First-principles data

According to SevenNet-l3i5 (machine-learned potential), Al2Co3Ru3 [No. 187] has an isotropic shear modulus μ (Hill approximation) of 34.07 GPa, an E_VRH of 96.99 GPa, a single-crystal elastic constant C11 of 273.4 GPa, a single-crystal elastic constant C12 of 236.6 GPa, a single-crystal elastic constant C13 of 147.5 GPa and a single-crystal elastic constant C33 of 298.4 GPa. At the PBE level, SrRuO3 [Imma] shows a net magnetic moment μ of 0.39 μ_B/atom. When SrRuO3 (orthorhombic distorted perovskite (GdFeO3 type), Pnma) is measured, the saturation moment per atom is 0.28 μB (high-field magnetization).